First-principles data

DFT-HSE06 run on ZrS2, isolated sheet finished: electron affinity (EA) = 4.97 eV
DFT-PBEsol run on NiSi [Pmmn], +1.2% uniaxial strain parallel to [010] finished: lattice constant a = 2.931 Å, b-axis length = 3.292 Å, unit cell dimension c = 4.684 Å, crystallographic density Dx = 6.377 g cm⁻³, ⟨dNN⟩ = 2.337 Å, shortest Ni–neighbor distance in the first coordination shell = 2.337 Å [experiment: NiSi (Pmmn): a = 3.021 Å (synchrotron powder XRD, on the paper's own axes); unstrained NiSi (B31 (MnP type), Pnma): density 5.86 g/cm³]
GW (G0W0 from PBE) run on MgTe [Fm-3m], biaxially strained by +1.5% in the (001) plane, cell otherwise fixed finished: calculated lowest direct band-gap energy E_dir = 2.988 eV [experiment: unstrained MgTe (F-43m): band gap 3.5 eV (quoted in the Experimental column of Table 1)]
PET-OMAD-S (machine-learned potential) run on B2Al2N3P [Pmm2] (remark: doubtful: the cell is unstable against strain in DFT) finished: bulk modulus B = 200 GPa
PBE+U run on CoZn3YO6 [R3m] finished: lattice constant a = 3.421 Å, unit cell dimension c = 40.69 Å
PET-OMat-S (machine-learned potential) run on ZrBaS3 [P6_3/mmc] finished: mean atomic volume = 26.0 Å³ per atom
r2SCAN+rVV10 run on Pt3Ni4Ge3Si [P3m1], +1.6% biaxial strain in the (0001) plane, other dimensions held finished: calculated energy band gap = 0.00 eV
vdW-DF-cx run on AlGa2BN4 [Cm], pressure: 1.5 GPa finished: CBM effective mass = 0.30 m_e
DFT (LDA) run on L11 CuNi [R-3m], -2.4% uniaxial strain parallel to [1-100] finished: lattice constant a = 2.405 Å, unit cell dimension c = 12.10 Å, crystallographic density Dx = 9.871 g cm⁻³, ⟨dNN⟩ = 2.405 Å, shortest Cu–neighbor distance in the first coordination shell = 2.405 Å, distance from Cu to its farthest first-shell neighbor = 2.472 Å
DFT-PBE run on NbAs [I4_1md] (remark: doubtful) finished: isotropic shear modulus μ (Hill approximation) = 73.66 GPa, VRH-averaged elastic modulus E = 191.8 GPa, elastic stiffness coefficient c11 = 257.9 GPa, elastic stiffness coefficient c12 = 143.8 GPa, elastic stiffness coefficient c13 = 116.3 GPa, elastic stiffness coefficient c33 = 202.0 GPa
PET-OMat-S (machine-learned potential) run on VHf [P-6m2] (remark: without LO-TO splitting) finished: top zone-centre optical mode = 227 cm-1
DFT-PBEsol run on Al6Pt6W [Cm], -3% equibiaxial strain in (001) finished: density of states within about 0.4 eV of the Fermi energy = 0.438 states/eV per atom
DFT-PBEsol run on GeSi2O6 [C222], pressure: 9 GPa (remark: doubtful) finished: mh* (harmonic average over directions) = 2.363 m_e
DFT-PBEsol run on 2H-GaSb, +1% equibiaxial strain in (0001) (remark: without LO-TO splitting) finished: top zone-centre optical mode = 215 cm-1 [experiment: unstrained GaSb (zinc blende, F-43m): highest zone-centre phonon 225.6 cm⁻¹ (Raman scattering)]
DFT-PBE run on Zn3LaSi2 [P6/mmm], relaxed from P63/mcm finished: density of states within about 0.4 eV of the Fermi energy = 0.464 states/eV per atom
LAK run on SnPbSSe [P4/mmm] (remark: doubtful: it includes the strain energy of another functional's geometry) finished: formation enthalpy = -0.49 eV atom⁻¹
SCAN run on AlBiFe2O6 [R3], +1.5% uniaxial strain along [0001], other dimensions held finished: mh* (harmonic average over directions) = 1.451 m_e, highest spin magnetic moment among all atomic sites = 3.972 Bohr magnetons
DFT-PBEsol run on In2BP2As [Imm2] (remark: without LO-TO splitting) finished: top zone-centre optical mode = 698 cm-1
DFT (LDA) run on Ta2Pt2S5Se3 [Pm] finished: density of states within about 0.4 eV of the Fermi energy = 0.247 states/eV per atom
DFT-PBE run on B1 HfN finished: density of states within about 0.2 eV of the Fermi energy = 0.310 states/eV per atom, mean Fermi velocity ⟨vF⟩ = 10.70 10⁵ m/s
DFT-PBEsol run on ordered Ga0.75Al0.25N [P3m1], biaxially strained by +3% in the (0001) plane, cell otherwise fixed (remark: without LO-TO splitting) finished: top zone-centre optical mode = 717 cm-1
DFT-PBEsol run on GaSbP2 [P-4m2], keeping the GaAlP2 lattice finished: ⟨dNN⟩ = 2.304 Å, mean distance between the antimony site and the 4 closest atoms = 2.503 Å
PBE+D3(BJ) run on TaInS2Se2 [Pm] finished: formation enthalpy = -0.66 eV atom⁻¹
DFT (LDA) run on Sr2BiNbO6 [Pmm2] (remark: doubtful: it includes the strain energy of another functional's geometry) finished: formation enthalpy = -2.73 eV atom⁻¹